First-principles data

Calculations on chalcopyrite CuAlSe2 in I-42d with r2SCAN yield a formation energy per atom of -0.75 eV/atom. With BLYP, we obtain for cubic Zn7P in Fm-3m a formation energy per atom of 0.14 eV/atom. With PET-OMAD-S (machine-learned potential), we obtain for PdCuMg2 in P4/mmm a formation energy per atom of -0.38 eV/atom. With rMS-RPBEl, we obtain for tetragonal TaTiW3 in I4mm (remark: doubtful: it includes the strain energy of another functional's geometry) a formation energy per atom of -0.05 eV/atom. Calculations on trigonal TlGa4AlSb6 in P3m1 with LDA yield a formation energy per atom of -0.09 eV/atom. With LDA, we obtain for Ba2BiSbO5 in P21 a formation energy per atom of -2.34 eV/atom. Calculations on tetragonal YGeTe in P4/nmm with optB88-vdW yield a formation energy per atom of -0.97 eV/atom. Measurements on RbICl2 (Pnma) find a formation enthalpy of -491.3 kJ/mol, or -1.273 eV/atom (powder, reaction calorimetry with aqueous silver nitrate). With RPA@r2SCAN, we obtain for rhombohedral rubidium dichloroiodate in R-3m a formation energy per atom of -1.30 eV/atom. With PBEsol, we obtain for monoclinic Ir2Bi2SeS in P2_1 a formation energy per atom of -0.28 eV/atom. With WC, we obtain for orthorhombic SrMgSe4 in I222 a formation energy per atom of -1.04 eV/atom. With MACE-MPA-0 (machine-learned potential), we obtain for monoclinic Ba2LaLuPd4P4 in C2/m a formation energy per atom of -1.12 eV/atom. Calculations on AgGaGe5 in P4/mmm with PBEsol yield a formation energy per atom of 0.23 eV/atom. Calculations on trigonal Y3PtZn2 in P-3m1 with r2SCAN yield a formation energy per atom of -0.72 eV/atom. Calculations on orthorhombic ordered Ge0.25Sn0.625Si0.125 in Cmm2 with r2SCAN yield a formation energy per atom of 0.17 eV/atom. Calculations on cubic Ti6PtSn in Pm-3 with MS-B86bl yield a formation energy per atom of -0.51 eV/atom. With r2SCAN+rVV10, we obtain for monoclinic Lu2AlInO6 in P2_1/c a formation energy per atom of -3.25 eV/atom.